Calculated properties

When Cd₅ZnS₆ (R3) (-1% biaxial strain in the (0001) plane) is calculated with MACE-MPA-0 (machine-learned potential), the V/N is 24.8 A^3/atom. We ran MACE-MPA-0 (machine-learned potential) on ordered Hf₀.₅Ti₀.₅Ge (Cmmm) and found that its V/N is 17.4 A^3/atom. We ran PET-OMAD-S (machine-learned potential) on SnGe (Imm2) (+0.5% biaxial strain in the (001) plane) and found that its V/N is 28.6 A^3/atom. When Mg₅ZnS₆ (C2/m) (-2% uniaxial strain along [100]) is calculated with DFT (r2SCAN), the V/N is 17.1 A^3/atom. When Si₂CGe (P3m1) is calculated with DFT-PBE, the V/N is 15.6 A^3/atom. When CsMn₃P₅O₁₉ (Cm) is calculated with PBE+U, the V/N is 14.0 A^3/atom. When PdAu₃ (P6̄m2) is calculated with WC, the V/N is 16.8 A^3/atom. We ran vdW-DF-cx on ordered GaTe₀.₅S₀.₅ (R3̄m) and found that its V/N is 21.8 A^3/atom. We ran DFT-PBE on ordered Hf₀.₂₅Ti₀.₇₅Si₀.₅Ge₀.₅ (Pmm2) and found that its V/N is 16.3 A^3/atom. When Sr2ZrSnO6 (I4/m) is calculated with DFT (r2SCAN), the V/N is 13.6 A^3/atom. When In5AlN4P2 (Cm) (+2.4% uniaxial strain along [100]) is calculated with DFT-PBE, the V/N is 18.1 A^3/atom. In the lab, Au (Fm-3m) shows a volume of 16.88 Å³/atom (293 K, diffraction). When 4H-gold (P6₃/mmc) is calculated with DFT-PBEsol, the V/N is 17.0 A^3/atom. When TaMo (Pm-3m) is calculated with DFT-PBE, the V/N is 16.9 A^3/atom. We ran PET-OMat-S+D3(BJ) (machine-learned potential) on In5GaTe2Se4 (P3m1) (+0.5% uniaxial strain along [11-20]) and found that its V/N is 30.4 A^3/atom. Experiment gives PtFe3 (Pm-3m) a volume of 14.49 Å³/atom (diffraction). When L12-ordered PtFe₃ is calculated with EAM (force field), the V/N is 11.9 A^3/atom. We ran DFT-PBEsol on SnRuAs₂ (R3m) and found that its V/N is 23.6 A^3/atom. Experiment gives SnO (P4/nmm) a volume of 17.46 Å³/atom (diffraction). We ran DFT (LDA) on SnO (Fm-3m) and found that its V/N is 15.7 A^3/atom. In experiments on unstrained ZnCO3 (R-3c), the volume is 9.39 Å³/atom (diffraction). We ran MACE-MPA-0 (machine-learned potential) on calcite-type zinc(II) carbonate (+0.8% biaxial strain in the (0001) plane) and found that its V/N is 10.0 A^3/atom. Experiment gives SiC (P3m1) a volume of 10.33 Å³/atom (diffraction). We ran DFT-PBEsol on 15R-carborundum (R3m) and found that its V/N is 10.3 A^3/atom. When InAlO₃ (I4/mcm) is calculated with MACE-MPA-0 (machine-learned potential), the V/N is 10.2 A^3/atom. When TiAg (P4/mmm) is measured, the volume is 17.17 Å³/atom (diffraction). When B11 TiAg (P4/nmm) is calculated with MACE-MPA-0 (machine-learned potential), the V/N is 17.6 A^3/atom. We ran DFT-PBEsol on TiNbAlC (P3̄m1) (+2.4% uniaxial strain along [1-100]) and found that its V/N is 14.3 A^3/atom. Experiment gives unstrained BiFeO3 (R3c) a volume of 12.40 Å³/atom (10 K, diffraction). We ran DFT-PBEsol on rhombohedral BiFeO3 (R3c) (+1.5% biaxial strain in the (0001) plane) and found that its V/N is 12.3 A^3/atom. When CrN (Fm-3m) is measured, the volume is 8.92 Å³/atom (diffraction). When rocksalt chromium(III) nitride (Fm3̄m) is calculated with DFT (r2SCAN) (remark: not the ground state; doubtful), the V/N is 9.2 A^3/atom. When Ni₃Cu₄ (C2/m) (+1.5% uniaxial strain along [010]) is calculated with DFT-PBEsol, the V/N is 11.0 A^3/atom. We ran PW91 on InGaPSb (R3m) and found that its V/N is 28.6 A^3/atom. When ordered AlSe₀.₅S₀.₅ (P6̄m2) is calculated with SevenNet-l3i5+D3(BJ) (machine-learned potential), the V/N is 22.7 A^3/atom. When Nb₃Mo₃AgAl (Pmm2) (+2.4% uniaxial strain along [010]) is calculated with DFT-PBEsol, the V/N is 16.3 A^3/atom. We ran SevenNet-0 (machine-learned potential) on CoCuGe₂ (Pmn2₁) (-1% biaxial strain in the (100) plane) and found that its V/N is 13.9 A^3/atom. In experiments on ZnSe (F-43m), the volume is 22.76 Å³/atom (diffraction). We ran SCAN on ZnSe (P6422) and found that its V/N is 20.4 A^3/atom. We ran GFN1-xTB (tight binding) on ordered Sn₀.₁₂₅Si₀.₈₇₅ (Pm) and found that its V/N is 23.0 A^3/atom. We ran DFT-PBE on Mo₂Ru₂CN₃ (P3m1) and found that its V/N is 10.5 A^3/atom.